Computed values

HSE06 predicts that AlIn3N2PAs in P1 (-3% uniaxial strain along [001]) has a mean atomic volume of 18.6 A^3/atom.
PBEsol gives Al4B2N4AsP in Cm a mean atomic volume of 11.4 A^3/atom.
LDA predicts that KNa2Sb in #225 (under biaxial strain of +1.6% in the (001) plane) has a mean atomic volume of 27.0 A^3/atom.
MACE-MPA-0 (machine-learned potential) predicts that Be2Se5Zn3 in #160 has a mean atomic volume of 21.2 A^3/atom.
MACE-MPA-0 (machine-learned potential) predicts that AlVO4 (aluminum vanadate) in #216 has a mean atomic volume of 21.9 A^3/atom.
LAK gives GeSi9Sn2 in #156 (-1.2% strain applied along the [0001] axis) a mean atomic volume of 22.9 A^3/atom.
PBEsol predicts that BaGeNiSn2 in #107 has a mean atomic volume of 23.0 A^3/atom.
PBEsol predicts that As2Ga2MgO7 in #155 has a mean atomic volume of 13.7 A^3/atom.
HSE06 gives Mg2NiSc2 in #139 (under biaxial strain of +2% in the (001) plane) a mean atomic volume of 20.5 A^3/atom.
r²SCAN predicts that Pb2SSe2Sn2Te in #8 (under biaxial strain of +1% in the (001) plane) has a mean atomic volume of 29.4 A^3/atom.
rev-vdW-DF2 predicts that Ba4OSb2 in #107 has a mean atomic volume of 35.9 A^3/atom. When Ba4OSb2 (I4/mmm) is measured, the volume is 33.55 Å³/atom (diffraction).
HISS gives BrCaCsI3K in #44 a mean atomic volume of 46.4 A^3/atom.
r²SCAN predicts that Ga2MnTi in #123 (remark: doubtful) has a mean atomic volume of 14.8 A^3/atom.
PBEsol gives ScCo2Sn in Fm-3m (at 20 GPa) a mean atomic volume of 12.9 A^3/atom. Experiment gives ScCo2Sn (Fm-3m) at ambient pressure a volume of 14.81 Å³/atom (diffraction).
PBEsol predicts that Ag2Au2SeS in Pm has a mean atomic volume of 22.8 A^3/atom.
PET-OMAD-S (machine-learned potential) predicts that C4TaTi4V3 in #160 has a mean atomic volume of 12.2 A^3/atom.
HISS gives AuPt in #166 a mean atomic volume of 16.2 A^3/atom.
PET-OMAD-S (machine-learned potential) predicts that InSb3P2As2 in Cm has a mean atomic volume of 26.6 A^3/atom.
r2SCAN+rVV10 predicts that ilmenite-type zinc metagermanate has a mean atomic volume of 9.8 A^3/atom.
PBEsol gives CdSe2Sn in #123 a mean atomic volume of 24.2 A^3/atom.
BEEF-vdW gives Ga2O3 (gallium oxide) in #160 (under biaxial strain of -1% in the (0001) plane) a mean atomic volume of 10.6 A^3/atom. Experiment gives unstrained Ga2O3 (C2/m) a volume of 10.44 Å³/atom (273 K, diffraction).
r2SCAN+SOC gives CuS4SbTl2 in #121 a mean atomic volume of 27.6 A^3/atom.
WC gives AlCuIrPt in #216 a mean atomic volume of 13.4 A^3/atom.
r²SCAN predicts that GaH4InK2 in #38 (remark: doubtful: two programs disagree under PBEsol) has a mean atomic volume of 19.8 A^3/atom.